First-principles data

vdW-DF-cx run on S1 Sn1 Te1 (P3m1), pressure: 6 GPa finished: volume = 23.5 Å³ per atom
GGA-PBEsol run on Mo1 N2 W1 (P-6m2) finished: volume = 10.0 Å³ per atom
GGA-PBEsol run on 2H-copper aluminum dioxide (P6_3/mmc) finished: volume = 9.9 Å³ per atom; vs measured: volume 9.99 Å³/atom (diffraction)
MACE-MPA-0 (machine-learned potential) run on rocksalt cadmium monosulfide finished: volume = 20.9 Å³ per atom; vs measured: CdS (F-43m): volume 24.81 Å³/atom (diffraction)
PET-OMat-S (machine-learned potential) run on RhCo (P-3m1) finished: volume = 12.7 Å³ per atom
PET-OMAD-S (machine-learned potential) run on B2 WMo (Pm-3m) finished: volume = 15.5 Å³ per atom
CHGNet 0.3.0 (machine-learned potential) run on hexagonal Laves phase HfFe2, pressure: 15 GPa finished: volume = 12.9 Å³ per atom
MACE-MPA-0+D3(BJ) (machine-learned potential) run on Lu3 Nb1 O7 (Cmmm) finished: volume = 12.8 Å³ per atom
GGA-PBEsol run on As1 Na1 (P4/mmm) finished: volume = 19.6 Å³ per atom
GGA-PBE run on In1 Ti1 (P4/mmm), +1.5% axial strain in the [100] direction finished: volume = 19.4 Å³ per atom
MACE-MPA-0 (machine-learned potential) run on cubic CsPbF3 (Pm-3m), -1.5% biaxial strain in the (001) plane finished: volume = 23.1 Å³ per atom; vs measured: unstrained CsPbF3 (Pm-3m): volume 22.12 Å³/atom (diffraction)
SevenNet-l3i5 (machine-learned potential) run on SnSiO4 (C2) finished: volume = 19.2 Å³ per atom